TaVN3 (Pnma) by DFT (r2SCAN) => cell volume per atom 9.1 Å³/atom
germanium selenide (#160) by r2SCAN+rVV10 => cell volume per atom 24.4 Å³/atom [experimental value: GeSe (Pnma): volume = 22.91 Å³/atom (diffraction)]
Ba4 Ga1 N4 Zn1 (#2) by optB86b-vdW => cell volume per atom 22.1 Å³/atom
molybdite (molybdenum trioxide) by r2SCAN+D4 => cell volume per atom 12.6 Å³/atom [experimental value: volume = 12.69 Å³/atom (diffraction)]
Si3P2 (C2/m) by hybrid DFT (HSE06) => cell volume per atom 22.8 Å³/atom
Hg2 S4 Tl2 Zn1 (#15) by r2SCAN+rVV10 => cell volume per atom 24.7 Å³/atom
Hg1 Se4 (#152) by r2SCAN+rVV10 => cell volume per atom 26.4 Å³/atom
Ruddlesden-Popper SrLa₂Al₂O₇ (#139) by hybrid DFT (HSE06) => cell volume per atom 12.0 Å³/atom
La1 Se2 Sr1 (#123) by DFT (r2SCAN) => cell volume per atom 29.3 Å³/atom
Ir1 Rh3 Sc4 (#229) by DFT (r2SCAN) => cell volume per atom 16.6 Å³/atom
In1 Li2 O1 (#164) by DFT (r2SCAN) => cell volume per atom 12.9 Å³/atom
Si13As9 (P2/m) by DFT (r2SCAN) => cell volume per atom 25.5 Å³/atom
Cu1 F1 Se1 (#2) by DFT (r2SCAN) => cell volume per atom 16.1 Å³/atom
Ga2 Lu1 O14 Sb2 Sc1 Y2 (#12) by DFT (r2SCAN) => cell volume per atom 11.7 Å³/atom
Cd1 Te2 (#166) by r2SCAN+rVV10 => cell volume per atom 34.0 Å³/atom
Al1 Co3 Fe1 Si1 (#156) by DFT (r2SCAN) => cell volume per atom 11.0 Å³/atom
yttrium difluoride (#139) by DFT (r2SCAN) => cell volume per atom 13.9 Å³/atom
Na8Al4Ta3NbO20 (P21/m) by DFT (r2SCAN) => cell volume per atom 12.0 Å³/atom
Cs1 O6 Sb1 Ti2 (#2) by DFT (r2SCAN) => cell volume per atom 17.7 Å³/atom
Ca4 Se1 Sn4 Te7 (#99) by DFT (r2SCAN) => cell volume per atom 31.9 Å³/atom
Li2TiO3 (Immm) by hybrid DFT (HSE06) => cell volume per atom 8.5 Å³/atom [experimental value: Li2TiO3 (C2/c): volume = 8.86 Å³/atom (diffraction)]
Ga1 In2 Ni3 (#187) by DFT (PBEsol) => cell volume per atom 15.7 Å³/atom
BaRu2O6 (P-31m) by DFT (r2SCAN) => cell volume per atom 14.9 Å³/atom
K4 Mn1 O14 V4 Zn1 (#84) by r2SCAN+U => cell volume per atom 16.7 Å³/atom